Computed values

[LAK on r2SCAN geometries] amorphous In-Ga-Zn oxide (In:Ga:Zn = 2:1:1), In atom (bonded to 6 O; 3.12 Å from the defect) at interstitial H (charge +1; as a hydroxyl; nearest metals Ga at 2.3 Å, Zn at 2.5 Å, In at 2.7 Å, Ga at 2.7 Å and Zn at 2.8 Å) (remark: such values missed their lab check, which had only other elements; a learned potential made the glass): ¹¹⁵In NQCC (C_Q) = -176 MHz
[RPBE ΔSCF on r2SCAN+rVV10 geometries] uncovered (0001) face of ruthenium, C atom (in C2H6NSi; bonded to 3 H and N; one of 2 alike) of reacted SiH3(NMe2) (split into C2H6NSi (on Ru) and 3 × H (on Ru)), at a coverage of 0.99/nm² (remark: its lab check passed, but had no case like this; other products may be lower; the hole is probably overscreened in this small cell; a charge-transfer final state, so the main line may lie higher): C 1s binding energy (referenced to the Fermi level, calibrated to one measured line) = 285.82 eV
[DD-PBE0 on r2SCAN geometries] interstitial Cu in amorphous Al₂SiO₅, in charge state +1, EF = (E_VBM + E_CBM)/2, averaged over the most favourable site per cell (remark: not checked against measurements; a learned potential made the glass): solution energy (atomic Cu reference) = -2.64 eV
[r2SCAN on HSE06 geometries] beta-gallium oxide, phosphorus dopant on an oxygen site, charge +2, spin 1/2, on the O site with 3 Ga at a mean 1.91 Å, about C1 symmetry, nucleus: Ga with 3 O at 1.80 to 1.85 Å and 1 P at 2.24 Å, 2.24 Å from the atom with the most spin (remark: this charge is never the stable one; the isotropic part lacks core polarization; in a test radical the isotropic part was over 25% off the all-electron value): Fermi contact term for ⁶⁹Ga = -45.4 MHz, axial hyperfine coupling constant b of ⁶⁹Ga (with A∥ = a + 2b) = 2.82 MHz
[r2SCAN ΔSCF] germanium, arsenic on a lattice site neighboring gallium on a lattice site, at the measured lattice, charge 0, atom: Ga with 3 Ge at 2.42 Å and 1 As at 2.50 Å, part of the defect (remark: such values missed their lab check, which had only other elements; one k-point can split like atoms by about 0.3 eV): Ga 2p core-level binding energy shift relative to substitutional Ga on the Ge site in charge state -1 = 0.53 eV, initial-state contribution to the Ga 2p core-level shift relative to substitutional Ga on the Ge site in charge state -1 = 0.47 eV, final-state screening term in ΔEB(Ga 2p) relative to Ga_Ge(q = -1) = 0.06 eV
[PBEsol] Os2Al3 [I4/mmm], interstitial Os (remark: the same calculation in r2SCAN missed its lab check on diffusion in compounds; its lowest form is Os on Al's site plus Al interstitial; a lower path may exist; uses lower magnetic states in which it wasn't relaxed): basal-plane migration energy = 0.60 eV, basal-plane diffusion activation energy Q, E_f + Em, stoichiometric composition at 300 °C = 6.97 eV, basal-plane migration barrier relative to the lowest metastable state on the path = 0.25 eV, transition-state energy for basal-plane migration, referenced to the unreconstructed defect = 0.23 eV, migration barrier along c = 1.06 eV, c-axis diffusion activation energy Q, E_f + Em, stoichiometric composition at 300 °C = 7.43 eV
[r2SCAN+rVV10] Cl adsorbed on clean Mo(100), coverage 15.2 nm⁻², reaction HCl(g) → Cl(surface) + 1/2 H2(g), A = 0.79 nm² per surface cell (remark: this method missed its lab check; a rebuilt layer, which a real surface needn't reach; r2SCAN+rVV10's magnetism here may be an artefact): mean ΔE_rxn from zero up to this coverage = -1.43 eV
[r2SCAN] hexagonal La2O3 [P-3m1], Ge on La's site next to a vacancy of La, in its lowest form at each charge (remark: not checked against measurements): relaxation volume of the defect with charge -2, electron chemical potential at the VBM = -2.2 Å^3, defect relaxation volume in charge state -2 at EF = E_CBM = -2.7 Å^3, biaxial strain coefficient of the formation energy ((001) plane, tensile strain positive) in charge state -2, Fermi energy at the valence-band maximum = 107 meV/%, dE_f/dε for uniaxial stress ∥ [100] (ε > 0 in tension, q = -2, EF = E_VBM, min. over orientations) = 6 meV/%, max. dE_f/dε over orientations (uniaxial stress ∥ [100], tensile ε > 0, q = -2, EF = E_VBM) = 28 meV/%
[rev-vdW-DF2] α-cristobalite SiO₂(101) slab bearing 4.9 NH₂ per square nanometer of surface, band of the N-H stretch of NH2 bonded to Hf and Si (the lower in wavenumber of 2 such; one mode per cell) at the reacting site after the step N-H* + HfCl4 → N-HfCl3* + HCl, A_cell = 1.6 nm² (remark: such values missed their lab check in r2SCAN+rVV10; one of several forms of this termination; the product may have lower forms): band position (harmonic approximation) = 3267 1/cm
[r2SCAN with HSE06 band edges + a polaron self-interaction correction] alpha-Si3N4 [P31c], B on Si's site, on the 6c site with 4 N neighbours at a mean 1.73 Å (remark: the host's gap may be too narrow; this method missed its lab check): acceptor ionization energy (0/-) = 1.27 eV, (0/-) thermodynamic transition level below the conduction band edge = 4.86 eV
[r2SCAN] amorphous indium gallium oxide with an atomic In:Ga ratio of 3:1, O atom (bonded to 4 In at 2.14 to 2.28 Å), pristine structure from quench run 3 (remark: such values missed their lab check; a learned potential made the glass; the sign means little, as η is near 1): C_Q (e²qQ/h) of ¹⁷O = 1.51 MHz, η (EFG) = 0.97
[DD-r2SCAN] silicon, antimony on a lattice site neighboring a hydrogen interstitial defect, lowest-energy configuration for each charge state (remark: the pair may not be bound): relaxation volume of the defect with charge +2, electron chemical potential at the VBM = 21.0 Å^3, defect relaxation volume in charge state +2 at EF = E_CBM = 15.6 Å^3, lowest (most negative or least positive) strain derivative of the formation energy among defect orientations, (001) biaxial tension, charge state +2, Fermi level at the valence band maximum = -166 meV/%, largest (most positive) strain derivative of the formation energy among defect orientations, (001) biaxial tension, charge state +2, Fermi level at the valence band maximum = -161 meV/%, dE_f/dε for uniaxial stress ∥ [110] (ε > 0 in tension, q = +2, EF = E_VBM, min. over orientations) = -94 meV/%, max. dE_f/dε over orientations (uniaxial stress ∥ [110], tensile ε > 0, q = +2, EF = E_VBM) = -62 meV/%
[B3LYP-D4/C-PCM with no outer waters] aqueous-phase [Cu(H₂O)₆]2+, octahedral structure, 2S + 1 = 2: r(O–H) for the most positive H = 0.973 Å, zero-point energy correction = 385.2 kJ mol⁻¹, harmonic Cu–ligand symmetric stretching frequency = 373 1/cm, number of atoms coordinated to Cu = 6
[B2GP-PLYP-D3(BJ)//ωB97X-D3(BJ)] gas-phase electron-impact dissociative ionization PtI + e⁻ → I⁺ + Pt + 2e⁻ (remark: not checked against measurements; includes a large, rough spin-orbit shift; a ground state's spin is unsure): thermodynamic threshold (T = 0 K) = 12.81 eV
[LAK on r2SCAN geometries] amorphous In-Zn oxide (In:Zn = 1:3), Zn atom (bonded to 4 O; 2.58 Å from the defect) at an O vacancy (charge +2; the missing O was bonded to 2 In and 2 Zn; nearest metals In at 2.1 Å, Zn at 2.6 Å, Zn at 2.6 Å, In at 2.7 Å and Zn at 3.2 Å) (remark: such values missed their lab check; a learned potential made the glass; includes a lasting rearrangement of the glass): C_Q (e²qQ/h) of ⁶⁷Zn = -21.5 MHz
[r2SCAN] additional H atom in a-Ta₅₀N₃₂O₁₈, gas-phase H₂ in equilibrium with the half-filled most stable site, ideal-gas approximation, mean over simulation cells (remark: not checked against measurements; a learned potential made the glass): log₁₀(P_gas/1 bar) at T = 25 °C = -13.6, log₁₀(P_gas/1 bar) at T = 100 °C = -9.5, log₁₀(P_gas/1 bar) at T = 400 °C = -2.1
[rev-vdW-DF2] SiH₃F* ⟶ SiH₃* + F* at the Si-terminated (011) facet of PtSi (lattice constants b < a < c) (remark: not checked against measurements): ΔE_rxn (species adsorbed separately) = -1.35 eV
[ωB97X-D3(BJ)] gaseous IrH2F2⁻, singlet, anion of: difluorodihydridoiridium: Hirshfeld charge on Ir = 0.01 e, Hirshfeld charge on each H atom = -0.06 e, Hirshfeld charge on each F atom = -0.44 e
[r2SCAN] In-Ga-Zn oxide (amorphous, 1:1:2 metal atomic ratio), O atom (bonded to 1 In and 2 Ga; 3.52 Å from the defect) at an O vacancy holding one H (charge +1; as H on metal; the missing O was bonded to 1 In, 1 Ga and 2 Zn; nearest metals Zn at 1.9 Å, Zn at 1.9 Å, In at 2.3 Å, Ga at 2.9 Å and Ga at 3.6 Å) (remark: not checked against measurements; a learned potential made the glass; without the cell's charged background, about 0.2 eV higher per unit of positive charge; with the core hole its sign may differ): ΔEB(O 1s, initial state) with respect to the pristine-film O average = -0.19 eV, initial-state contribution to the O 1s binding energy shift, referenced to the same atom with no defect present = 0.22 eV
[transition-state theory on r2SCAN+rVV10 (no better than guessing on published processes)] amorphous Si₃N₄ film surface (4.3 NH₂/nm² and 4.3 NH/nm²) against amorphous SiO₂ film surface (4.1 OH/nm²), initial uptake of tricarbonyl(trimethylenemethane)ruthenium after the inhibitor acetylacetone (enol) (100 Pa; a full layer wherever it stays), at 10 Pa precursor (remark: this method missed its lab check on sticking probabilities; first steps on ideal surfaces, not a film's selectivity; one patch of a glass that a learned potential made; the limits are for a further step that takes 1 s or no time; the reference surface relaxed to a lower form; the slab has a lower form; this approach missed its lab check on selectivity): lower limit of the base-10 logarithm of the rate of uptake on Si₃N₄ relative to that on SiO₂ at 150 °C = -6.2, lower limit of the base-10 logarithm of the rate of uptake on Si₃N₄ relative to that on SiO₂ at 250 °C = -6.6, lower limit of the base-10 logarithm of the rate of uptake on Si₃N₄ relative to that on SiO₂ at 350 °C = -5.3, upper limit of the common logarithm of the ratio of the uptake rate on Si₃N₄ to that on SiO₂ at 150 °C = -2.2, upper limit of the common logarithm of the ratio of the uptake rate on Si₃N₄ to that on SiO₂ at 250 °C = 0.0, upper limit of the common logarithm of the ratio of the uptake rate on Si₃N₄ to that on SiO₂ at 350 °C = 2.2
[RPBE] CaNi2P2 [I4/mmm]: cell parameter a = 3.9567 Å, lattice parameter c = 9.4586 Å; vs lab value: a = 3.916, c = 9.363 Å
[rev-vdW-DF2//r2SCAN+rVV10] ZrCl₄* on bixbyite Y₂O₃(111) fluorinated with 3.1 bridging F per nm², 0.52 intact molecules per nm² (remark: not checked against measurements; partly dissociated, with a bond stretched by over 18%; at best metastable, as a reacted form is lower in r2SCAN+rVV10): E_ads (negative for stable adsorption) = -2.67 eV
[r2SCAN+rVV10] wurtzite-type AlN with calcium substituted on 16.7% and silicon on 16.7% of the cation sites, (0001) epitaxial film, +3% biaxial strain, alloy modeled by one Al₃₂Ca₈Si₈N₄₈ SQS: ECN(N) = 3.3, mean bond length at N sites = 1.892 Å
[HSE06 on r2SCAN geometries] interstitial Mo in amorphous HfAl₂O₅, mean of per-cell minimum-energy sites (remark: not checked against measurements; a learned potential made the glass): (5+/3+) thermodynamic transition level above the valence band edge = 2.40 eV, (3+/2+) thermodynamic transition level above the valence band edge = 3.43 eV, (2+/0) thermodynamic transition level above the valence band edge = 4.25 eV
[transition-state theory on rev-vdW-DF2//r2SCAN+rVV10] clean TiN(100) surface, reaction Mo(NtBu)2(NMe2)2 → Mo(NtBu)2(NMe2)* + NMe2* (Mo(NtBu)2(NMe2)2 = bis(tert-butylimido)bis(dimethylamido)molybdenum) at a full inhibitor layer of butanal (bound by butanal → C4H7O* + ½ H2; 5.6 per nm²), 1.78 nm² periodic slab, gas held at 10 Pa (remark: not checked against measurements; from a constrained structure, not a true saddle; its electronic state is in doubt; the final products' energy is unknown; the inhibitors move aside, over an unknown barrier; with estimated vibrations): log10 of the site-normalized net reaction rate in s⁻¹ at 150 °C, with competing channels neglected = -58.6, log10 of the site-normalized net reaction rate in s⁻¹ at 250 °C, with competing channels neglected = -48.8, log10 of the site-normalized net reaction rate in s⁻¹ at 350 °C, with competing channels neglected = -42.1
[ωB97M-V//PBE0-D3(BJ)] gas-phase reaction Sc(hfac)3 → Sc(hfac)2 + hfac, hfac: hexafluoroacetylacetonato (remark: not checked against measurements; the functionals disagree widely): BDE at 298 K = 474.4 kJ mol⁻¹, free energy change ΔG for the reaction at 298 K, 1 bar = 409 kJ mol⁻¹, free energy change ΔG for the reaction at 500 K, 1 bar = 362 kJ mol⁻¹, free energy change ΔG for the reaction at 700 K, 1 bar = 315 kJ mol⁻¹
[DD-PBE0] single hydrogen atom at an oxygen vacancy site in amorphous In-Ga-Zn oxide, cation ratio In:Ga:Zn = 5:1:3 (remark: a learned potential made the glass; not checked against measurements; leaves out levels buried in the valence band; some of its traps are shallow in r2SCAN, and may ionise in a larger cell): std. dev. over sites of the occupied defect KS level, charge -1 = 0.26 eV
[r2SCAN+rVV10] amorphous Hf2Si2O5N2, reaction Si-O + HF → Si-F + H-O of one molecule with one Si-O bond, at one 1.68 Å bond picked as typical, with the attacked Si bonded to 2 O and 2 N, and the leaving O to 1 Si and 2 Hf at angles of 92° and 127° to the bond (remark: a learned potential made the glass; other bonds change too; the highest of 2 saddles; the attacked bond doesn't fully break; a higher saddle may lie on the way): ZPE correction to the barrier measured from the separated reactants (free gas and empty glass) = -0.02 eV
[r2SCAN-D4//ωB97X-D3(BJ)] removal of one chlorine atom from an isolated VO₂Cl molecule to leave VO₂ (remark: not checked against measurements): bond cleavage energy at 0 K = 4.48 eV
[HSE06 at r2SCAN's lattice] carbon [No. 227], carbon interstitial neighboring a hydrogen interstitial defect, charge -1, Cs symmetry, local vibrational mode: the 3rd highest of 7 found about its light atoms, a bend or wag of H across its bond to C: harmonic wavenumber ν̃ = 1803 1/cm
[binary-encounter-Bethe (BEB) theory on Hartree-Fock orbitals with an ωB97M-V threshold] gaseous Zn(OEt)2, name: diethoxozinc (remark: not checked against measurements): peak total electron-impact ionisation cross-section = 15.8 Å², position of the maximum in the electron ionisation cross-section = 87 eV
[rev-vdW-DF2] hydroxylated α-Al2O3(0001), with 15.3 bridging OH per nm², band of the O-H stretch of OH bonded to two Al (the higher in wavenumber of 2 such; 3 modes per cell) at the reacting site before the step O-H* + SiCl4 → O-SiCl3* + HCl, 1.4 nm² cell: mean length of the bonds involved in the stretch = 0.968 Å